Calculated properties

- Sr2MoO4 (Cmce), (001) surface, on: cation: r2SCAN+U (remark: with the NH3 split) E_ads (NH3, metal/metalloid ion site) -0.77 eV
- CaTaO2N(001) surface (Pnma): DFT (r2SCAN) surface energy per unit area 1.21 J/m2
- CsYCdSe3 (Cmcm): G0W0 from r2SCAN calculated G0W0 band gap 3.74 eV; vs measured: optical gap 2.54 eV (for light along the 11.1 Å axis, at an unstated temperature, by optical absorption, on a single crystal)
- WAl5 (P6322), (11-20) surface: DFT (r2SCAN) surface energy per unit area 1.61 J/m2
- Cd3BeS4 (P-43m), start: r²SCAN: G0W0 from r2SCAN lowest direct Eg^QP (G0W0 from r2SCAN) 3.14 eV, energy difference between the lowest direct and fundamental quasiparticle gaps (G₀W₀, r²SCAN starting point) 0.00 eV
- Mn2FeGa3 (Cmce): DFT (r2SCAN) magnetization M 0.00 Bohr magnetons per atom
- PdPt4 (Immm), (015) surface: DFT (r2SCAN) surface energy per unit area 1.65 J/m2
- Zr3Ta2Ga3(11-22) surface (P63/mcm): DFT (r2SCAN) surface energy per unit area 2.20 J/m2
- SmRhBi(210) surface (Pnma): r2SCAN+rVV10 surface energy per unit area 1.13 J/m2
- perovskite BaSnO3: r2SCAN+rVV10 formation enthalpy -2.56 eV per atom
- FeSi-type PtAl(100) surface: DFT (r2SCAN) surface energy per unit area 1.55 J/m2
- SmSb3Se6 (P21/m): r2SCAN+rVV10 (remark: 4f moments left out) magnetization M 0.00 Bohr magnetons per atom
- CuPtSbS2 (Pnma): r2SCAN+rVV10 density 7.65 g/cm3, formation energy ΔEcp relative to the most competing phases 87 meV per atom, atomization energy per atom 4.21 eV per atom, density of states at the Fermi level 0.20 per eV per atom
- WRu3Si2 (P-3m1): DFT (r2SCAN) volume per atom 13.4 Å3/atom
- Zn3O(SO4)2 (P21/m): derived from HSE06, and from the study of self-trapping (r2SCAN, with the carrier's self-interaction removed), with any spin-orbit correction calculated bandgap with any SOC correction, minus the depth of the hole polaron level 3.56 eV
- Pd4Zn (R-3m): DFT (r2SCAN) (remark: the magnetic order is undecided) maximum magnetic moment on an individual atom 0.29 Bohr magnetons, magnetisation μ0M 0.10 T, modulus of the electron spin polarization P(EF) 50 %, lowest energy among non-FM spin configurations, referenced to FM -1 meV per magnetic atom